DFT results

PBEsol run on Ba4ZrSnO8 [C2/m] finished: calculated band gap Eg = 3.42 eV
WC run on tetragonal SrCu2P2O6 [I4/mcm], at the lattice parameters of SrCu2B2O6 finished: calculated band gap Eg = 0.00 eV
GW (G0W0 from PBE) run on cubic ZrO2 [Fm-3m] finished: calculated band gap Eg = 4.70 eV [experimental value: band gap 5.8 eV (cubic fluorite, indirect)]
RPBE run on monoclinic ordered Sn0.5Ge0.25Si0.25O2 [C2], ε_[100] = +3%, uniaxial finished: calculated band gap Eg = 2.42 eV
PBE run on hexagonal Tl3F2Br [P-6m2] finished: calculated band gap Eg = 1.99 eV
GW (G0W0 from PBE) run on rutile TiO2 [P42/mnm], -3% equibiaxial strain in (001) finished: calculated band gap Eg = 3.21 eV [experimental value: unstrained TiO2 (rutile, P42/mnm): band gap 3.0 eV]
GW (G0W0 from PBE) run on alpha-KHF2 finished: calculated band gap Eg = 10.98 eV
PBE+D3(BJ) run on monoclinic SnGeGaSb3S8 [Pm] finished: calculated band gap Eg = 0.00 eV
LDA run on orthorhombic RuTa2NbO8 [Cmmm], at the lattice parameters of RuIr2NbO8 finished: calculated band gap Eg = 0.00 eV
rVV10 run on trigonal Zr2InS3 [P-3m1], +1.6% equibiaxial strain in (10-10) finished: calculated band gap Eg = 0.00 eV
PBEsol run on rhombohedral TlBiSe2 [R-3m], +1% equibiaxial strain in (0001) finished: calculated band gap Eg = 0.00 eV
HSE06@PBE run on ZnCdSSe [Pm], +2% uniaxial strain along [010] finished: calculated band gap Eg = 1.86 eV [experimental value: Cd0.5Zn0.5S0.5Se0.5 (wurtzite, P63mc): band gap 2.43 eV (film, 300 K, optical transmission)]